Simulation summary

Calculations on a (1 0 0)-oriented surface of IrSi [P2₁/c] (thickness t = 16.8 Å) with optPBE-vdW yield a work function Φ of 5.2 eV. Experimentally, IrSi (Pnma) has a work function of 5.08 eV (photoemission in UHV).

Calculations on the (311) surface of Cr [Im-3m] (8.9 Å film) with PBEsol yield a density of electronic states g(E) within roughly 0.2 eV on either side of the Fermi level of 0.863 states/eV per atom.

With r²SCAN-L, we obtain for AgAuLaPd [R3m] a density of electronic states g(E) within roughly 0.4 eV on either side of the Fermi level of 0.411 states/eV per atom.

Calculations on the point defect P_Fe⁰ in Fe₂P₄Sr [I4/mmm] (cell size N_atoms = 28) with r²SCAN yield a mean outward NN displacement Δr around the defect of 0.186 angstrom and a largest displacement of a host atom of 0.360 angstrom.

With r²SCAN+D3(BJ), we obtain for ordered In₀.₅Ga₀.₅As₀.₂₅Sb₀.₇₅ [P3m1] a volume of 30 A^3/atom.

Calculations on MoW3S4Se4 [Pm] with HSE06+D3 yield an energy at which optical absorption first reaches 10 per micrometre of 2.415 eV, an optical reflectivity at a wavelength of 589 nm of 34.06 %, a refractive index at 589 nm of 3.803, a 589 nm extinction coefficient of 0.018, a refractive index at 193 nm of 2.612 and a 193 nm extinction coefficient of 2.009.

Calculations on the point defect Bᵢ⁰ in InNTi₂ [R3m] (28-atom cell, chemical potentials of the pure elements) with r²SCAN yield a formation energy of 2.0 eV.

Calculations on the point defect Cd_Ga (site 2 of 3) in As₅Ga₅InP [P2] (1 out of 10) with r²SCAN+rVV10 (remark: doubtful: it includes the strain energy of another functional's geometry) yield a substitutional energy of 1.2 eV.

Calculations on the point defect Cl_Se (site 2 of 7) in Ga₄GeSe₇ [Pc] (1 out of 28) with HSE06 (remark: doubtful: a missing or small moment may come from starting with too little spin, or none) yield a substitutional energy of 1.4 eV.

Calculations on a (1 0 0)-oriented surface of FO₄Rb₃ [I4/mmm] (thickness t = 6.1 Å) with HSEsol (remark: doubtful: it includes the strain energy of another functional's geometry) yield a surface energy of 0.2 J m-2.

Calculations on a (112̄0)-oriented surface of AgGaZn₂ [R3m] (thickness t = 4.4 Å) with PBEsol yield a density of electronic states g(E) within roughly 0.2 eV on either side of the Fermi level of 0.380 states/eV per atom.

With HSE06, we obtain for BiK₃Na₃Sb [Cm] a computed band gap E_g of 0.7 eV.